DFT results

According to TASK, trigonal PbHgS$_{2}$ (P$\bar{3}$m1) has a calculated smallest direct gap of 1.430 eV. At the DFT-PBEsol level, tetragonal AgGaCl$_{4}$ (I$\bar{4}$) shows a calculated smallest direct gap of 3.231 eV. At the hybrid DFT (HSE06) level, alpha-CdP$_{2}$ (-1.2% biaxial strain in the (001) plane) shows a calculated smallest direct gap of 2.377 eV, an energy relative to the unstrained cell of 2.287 meV/atom and a mean in-plane stress, positive in tension of -1.312 GPa. Experimentally, unstrained CdP2 (P43212) has a band gap of 2.06 eV (single crystal, 300 K). At the N12-SX level, triclinic As$_{4}$S$_{3}$O (P1) shows a calculated smallest direct gap of 1.397 eV. At the DD-RSH-CAM level, monoclinic In$_{2}$SSe$_{2}$ (C2/m) shows a calculated smallest direct gap of 1.500 eV. According to DFT-PBEsol, trigonal AcHgO$_{6}$I (P312) has a calculated smallest direct gap of 1.555 eV. At the B1WC level, Ga2AlN3 (P3m1) (at 5 GPa) shows a calculated smallest direct gap of 3.713 eV. In the lab, Ga2AlN3 (alloy, P63mc) shows a band gap of 4.09 eV (film, photoluminescence peak). At the M05-2X level, tetragonal Al$_{3}$PAs$_{2}$ (I$\bar{4}$m2) (+1% biaxial strain in the (001) plane) shows a calculated smallest direct gap of 4.553 eV. According to PBE0, SrAgSCl (P4/nmm) (+1.2% uniaxial strain along [001]) has a calculated smallest direct gap of 2.894 eV. At the DFT-PBEsol level, half-Heusler LiMgSb (on the lattice of LiMgBi) shows a calculated smallest direct gap of 1.431 eV. According to hybrid DFT (HSE06), GaIn2BP4 (Pm) has a calculated smallest direct gap of 1.131 eV. According to rev-vdW-DF2, NaAg4Cl5 (I4/mmm) has a calculated smallest direct gap of 2.328 eV. At the HSE12 level, RbLi₂Sb (R3̄m) shows a calculated smallest direct gap of 1.289 eV and a hole mass (harmonic mean over directions) of 0.314 m_e. At the hybrid DFT (HSE06) level, tetragonal La$_{2}$O$_{2}$Se (I4/mmm) (+1% biaxial strain in the (001) plane, other dimensions held) shows a calculated smallest direct gap of 3.582 eV. At the RS-DDH level, chalcopyrite CuBSe2 (I-42d) shows a calculated smallest direct gap of 2.281 eV. At the AM05 level, cubic Ba$_{2}$ZrSnO$_{6}$ (Fm$\bar{3}$m) shows a calculated smallest direct gap of 4.130 eV. Experiment gives BaZr0.5Sn0.5O3 (alloy, Pm-3m) a band gap of 4.2 eV (UV-vis diffuse reflectance at room temperature). According to hybrid DFT (HSE06), orthorhombic In$_{5}$NP$_{3}$As (Imm2) (-2% uniaxial strain along [100]) has a calculated smallest direct gap of 0.406 eV. At the hybrid DFT (HSE06) level, orthorhombic SrCuInS$_{3}$ (Cmcm) shows a calculated smallest direct gap of 1.605 eV. According to sX-LDA, hexagonal InGaBP$_{3}$ (P6$_{3}$mc) (-3% biaxial strain in the (0001) plane) (remark: doubtful: the gap is so narrow that the bands may be crossed or inverted) has a calculated smallest direct gap of 0.365 eV. At the vdW-DF3-opt2 level, hexagonal RbAlSi (P6$_{3}$/mmc) shows a calculated smallest direct gap of 0.597 eV. At the hybrid DFT (HSE06) level, monoclinic CaGeTe$_{2}$ (Pm) shows a calculated smallest direct gap of 1.342 eV. According to hybrid DFT (HSE06), ZnMoO4 (P2/c) (+1.5% uniaxial strain along [001]) has a calculated smallest direct gap of 3.747 eV, an energy relative to the unstrained cell of 1.500 meV/atom and a uniaxial stress, positive in tension of 2.840 GPa. In the lab, ZnMoO4 (P2/c) shows an optical gap of 3.17 eV (at an unstated temperature, by optical absorption, on a powder of microcrystals). According to HISS+SOC, orthorhombic In$_{3}$Al$_{2}$As$_{4}$Sb (Imm2) has a calculated smallest direct gap of 1.206 eV and a hole mass (harmonic mean over directions) of 0.162 m_e. According to r²SCANh, monoclinic Pb$_{2}$Sn$_{3}$HgS$_{6}$ (Cm) has a calculated smallest direct gap of 1.210 eV.